YNbO4 (P2/c) / HSE06 hybrid DFT / formation energy -3.30 eV/atom
Rb2ZrSnTe4 (C2/c) / TASK / theoretical excess of the least direct gap over the band gap in TASK 0.12 eV
LiCo3O4 (C2/m) / r²SCAN+U / formation energy -1.38 eV/atom
BiSI (C2/m) / a calculation of effective masses (r²SCAN on r²SCAN+D3's structure, without spin-orbit coupling) / electron mass in the lightest direction 0.22 mₑ / electron mass in the heaviest direction 0.69 mₑ / density-of-states mass of the electrons 0.31 mₑ / electrons' distance to the next band at their edge 0.83 eV / electrons' least distance to the next band, among the states near their edge 0.73 eV / mean hole mass 1.26 mₑ
MgAl (P4/mmm) / r2SCAN meta-GGA / width of the hyperbolic range of photon energy 0.00 eV / chroma C* 1 / lightness L* 94 / redness a* -1 / yellowness b* -1 / least plasma energy over polarisations 8.91 eV
Ba2HfSnO6 (I4/mmm) / HSE06 hybrid DFT / volume 14.3 Å³/atom
Sr2H2S3 (P-3m1) / HSE06+D3 / magnetic moment 0.00 μB/atom
CsSnI2Cl (Pmc2_1) / r²SCAN+rVV10 / density-of-states mass of the electrons 0.47 mₑ / electron mass in the lightest direction 0.06 mₑ / electron mass in the heaviest direction 1.52 mₑ / electrons' distance to the next band at their edge 0.52 eV / density-of-states mass of the holes 0.16 mₑ / hole mass in the lightest direction 0.08 mₑ
Ca2Pd2In (C2/c) / r²SCAN+rVV10 / magnetic moment 0.00 μB/atom
Lu2Au3Hg (P4mm) / r2SCAN meta-GGA / density 15.49 g/cm³ / cohesive energy 4.02 eV/atom / states at Fermi level 0.225 per eV per atom
PtTl2Se (I4/mcm) / r²SCAN+rVV10 / density 11.19 g/cm³ / energy above competing phases 382 meV/atom / cohesive energy 3.35 eV/atom / states at Fermi level 0.43 per eV per atom
Th3AlSi3H2 (P-62m) / r2SCAN meta-GGA / resistivity at 300 K of a square wire 8 nm wide in r2SCAN 150.6 μΩ cm
GaAl3O6 (Pna21) / r2SCAN meta-GGA / formation energy -2.98 eV/atom
SrSn5 (P6/mmm) / DFT (PBEsol) / logarithmic mean energy of the phonons that couple 6.0 meV / London penetration depth without defects 42 nm / coherence length without defects 152 nm / spread of the superconducting gap over the Fermi surface 35 % / product of λ and the phonons' mean square energy 66 meV²
Cs2ThBr6 (Fm-3m) / r²SCAN+rVV10 / volume 38.1 Å³/atom
ThFe2C2 (I4/mmm) / r2SCAN meta-GGA / density 10.27 g/cm³ / cohesive energy 6.15 eV/atom / states at Fermi level 0.476 per eV per atom
CsHoS2 (P63/mmc) / HSE06 hybrid DFT (remark: 4f levels left out) / theoretical band gap 2.99 eV
AgCO2 (C2/m) / r²SCAN+D4 / density 5.33 g/cm³ / energy above competing phases 173 meV/atom
Mg6SbPN2 (I4/mmm) / r2SCAN meta-GGA / formation energy -0.81 eV/atom
TeI (C2/m) / r²SCAN+D4 / volume 45.2 Å³/atom [lab value: TeI (P-1): volume 38.50 Å³/atom (diffraction)]
Na3VOS3 (Cmc21), gap: HSE06, wavelength: 589, thickness: 500 / r²SCAN+rVV10 with independent particles and HSE06's gap, at long wavelengths / long-wave refractive index by independent particles 2.15 / long-wave birefringence by independent particles 0.280
YMg2ZnN3 (P6_3/mmc) / r2SCAN meta-GGA / electronic permittivity by r2SCAN 6.36
PbTa2Se4 (R3m) / r2SCAN meta-GGA / formation energy -0.84 eV/atom
LiScPd3 (Cmmm) / phonons alone in r²SCAN, at 300 K / mean free path of electrons at 300 K in r2SCAN 24.1 nm